Calculated properties

crystal & space group & case & lab value & method & remark & result \\
\hline
Fe₃Co₂Pd & P4/mmm, #123 & - & - & PBE & - & net magnetic moment 2.02 μB per atom \\
β-tin(IV) nitride & - & +0.75% uniaxial strain along [0001] & - & r²SCAN & - & energy relative to the unstrained cell 0.722 meV/atom; uniaxial stress, positive in tension 1.770 GPa \\
titanium diselenide & - & 2D form, +2% biaxial strain in its plane & - & r²SCAN & - & energy relative to the unstrained cell 5.583 meV/atom; mean in-plane stress, positive in tension 1.598 N/m \\
MgZnTe2 & P3m1 & - & - & HSE06@PBE & - & computed smallest direct gap 2.142 eV \\
thortveitite-type indium germanate & - & at 5 GPa & In2Ge2O7 (C2/m) at ambient pressure: volume = 12.54 Å³/atom (diffraction) & PET-OMAD-S (machine-learned potential) & - & volume 12.6 Å³ per atom \\
LaYGa₂O₆ & P4/mmm, #123 & - & - & PBEsol & - & volume 11.2 Å³ per atom \\
InAlPAs & P-4m2 & on the lattice of InGaPAs & - & HSE06 & - & computed band gap 1.58 eV \\
Si15C & Amm2 & - & - & GFN1-xTB (tight binding) & - & lowest optical phonon at the zone centre (negative if imaginary) 73.55 cm⁻¹ \\
GaAl2Sb3 & P3m1 & at 4 GPa & - & PBE & without LO-TO splitting & highest zone-center phonon frequency 341 cm⁻¹ \\
GeSi₂O₆ & C222, #21 & -0.5% uniaxial strain along [001] & - & GLLB-SC & doubtful & hole mass (harmonic mean over directions) 3.097 m_e \\
Mg₄SnSiO₈ & F4̄3m, #216 & - & - & LDA & without LO-TO splitting & highest zone-center phonon frequency 796 cm⁻¹ \\
ordered WSe₁.₅S₀.₅ & - & 2D form, -2% biaxial strain in its plane & - & PBE & - & electron affinity 3.51 eV \\
Cd6S3Se2Te & Cm & +1.6% uniaxial strain along [010] & - & Stillinger-Weber (force field) & - & energy relative to the unstrained cell 1.683 meV/atom; uniaxial stress, positive in tension 1.246 GPa \\
CrFeB₈ & P2/m, #10 & +2.4% biaxial strain in the (001) plane, other dimensions held & - & PBEsol & doubtful: the average over energy may be far from the value at the Fermi level itself, and can even change the other way & density of states within about 0.2 eV of the Fermi level 0.196 states/eV per atom \\
Ta2TiC3 & I4/mmm & - & - & AM05 & - & density of states within about 0.2 eV of the Fermi level 0.309 states/eV per atom \\
RbCs₄I₃Br₂ & P4/mmm, #123 & - & - & PBEsol & - & formation energy -2.01 eV per atom \\